At the PBEsol level, Ir5W4Ta (space group P4/mmm) shows a density of states within about 0.2 eV of the Fermi level of 0.532 states/eV per atom, a shear modulus (Hill average) of 195.1 GPa, a Young's modulus (Hill average) of 493.5 GPa, an elastic constant C11 of 702.2 GPa, an elastic constant C12 of 107.2 GPa and an elastic constant C13 of 231.0 GPa.
At the HSE06 level, Ti4CrGe3 (space group I4/mcm) (remark: doubtful: it includes the strain energy of another functional's geometry) shows a formation energy of -0.51 eV/atom.
At the HSE06 level, ZnCdMg2S4 (space group I-42m) shows a computed widest gap near the Fermi level of 3.465 eV and a computed gap between filled and empty levels of 3.465 eV.
In the lab, Ba2BiTaO6 (R-3) shows a band gap of 3.2 eV (film, 40 nm, optical absorption). At the PBEsol level, a neutral Ta-on-Ba antisite in Ba2BiTaO6 (space group R-3) (40-atom cell) shows a computed widest gap near the Fermi level of 1.764 eV and a computed gap between filled and empty levels of 0.000 eV.
According to r²SCAN, a C_i⁰ center in Cr6ZrGe6 (space group P6/mmm) (supercell of 39 atoms) has a density of states within about 0.4 eV of the Fermi level of 0.723 states/eV per atom.
According to DD-r²SCANH, a Ba_K center (site 1 of 2) in K2RbCs3Sb2 (space group P3m1) (1 out of 8) (remark: doubtful) has a computed widest gap near the Fermi level of 0.422 eV, a computed gap between filled and empty levels of 0.422 eV and a net spin moment of the cell of 1 μB.
At the r²SCAN level, Ga3PAs2 (space group Pm) shows a density of 4.935 g/cm³, a mean distance to the nearest neighbour of 2.401 Å, a lattice constant a of 6.849 Å, a lattice constant b of 3.957 Å, a lattice constant c of 9.682 Å and a β of the conventional cell of 90.01 °.
According to r²SCAN, the (110) surface of Co3AlSi5 (space group C2/c) (9.7 Å film) has a mean distance to the nearest neighbour of 2.269 Å, a distance between the film's outermost nuclei of 8.541 Å and a shortest distance between two atoms of 2.216 Å.
According to r²SCAN+D4, a B_i⁰ center in InB3N4 (space group P3m1) (32 atoms per supercell, pure elements as reference) has a formation energy of 0.62 eV.
At the r²SCAN+D3(BJ) level, a 2D sheet of Ga2InTeSe2 (space group Cm) (thickness 1 layer) shows a computed band gap of 1.65 eV.
According to HSE06, Li substituting for Mg in MgCuIn4 (space group I4/mcm) (1 in 4) (remark: doubtful) has a density of states within about 0.4 eV of the Fermi level of 0.282 states/eV per atom.
At the PBEsol level, a neutral La vacancy (next to 3 Bi and 3 Te) in La8Bi3Te4Se (space group R-3m) (32-atom cell, from the pure elements) shows a formation energy of 2.59 eV.
According to AM05, SnPb2CaS4 (space group P2/m) has a computed band gap of 0.15 eV.
According to PET-OMat-S (machine-learned potential), a v_Ru⁰ center in FeRuCaSi2 (space group I-4m2) (25 atoms per supercell, pure elements as reference) has a formation energy of 2.11 eV.
At the r²SCAN+D3(BJ)-ATM level, the (101) surface of In2Ba3O4S2 (space group I4/mmm) (d_slab = 8.4 Å) shows an electron affinity of 3.78 eV.
According to HSE06, the (0001) surface of PdRh2 (space group P-3m1) (d_slab = 19.8 Å) (remark: doubtful: it includes the strain energy of another functional's geometry) has a surface energy of 2.49 J/m2.
At the PET-OMAD-S (machine-learned potential) level, a v_B⁰ center (site 2 of 4) in GaB2P3 (space group P3m1) (48 atoms per supercell, pure elements as reference) shows a formation energy of 3.29 eV.
According to r²SCAN, the (001) surface of CaCoGa4 (space group Pmma) (20.3 Å film) has a work function of 3.18 eV.
According to HSE06, the (100) surface of NiRhNb (space group Amm2) (d_slab = 17.3 Å) has a computed band gap of 0.00 eV.
At the HSE06 level, the (001) surface of Pd8AuSn2 (space group Immm) (6.0 Å film) shows a computed band gap of 0.00 eV.
According to HSE06, a Sn_P center (next to 1 La, 2 Sc and 3 Y) in ScY2LaP4 (space group P2/m) (1 out of 16) has a density of states within about 0.4 eV of the Fermi level of 0.178 states/eV per atom.
At the PET-OMat-S+D3(BJ) (machine-learned potential) level, TiS2I2 (space group P-1) shows a volume of 26.7 Å³/atom.
According to r²SCAN, a neutral Se-on-Sn antisite (site 2 of 2) in TaSn3Se8 (space group P-3m1) (36-atom cell) has a density of states within about 0.4 eV of the Fermi level of 0.214 states/eV per atom.
According to PBEsol, Ag substituting for Cu in Ba2IrCu (space group R3m) (1 in 7) has a density of states within about 0.4 eV of the Fermi level of 0.666 states/eV per atom.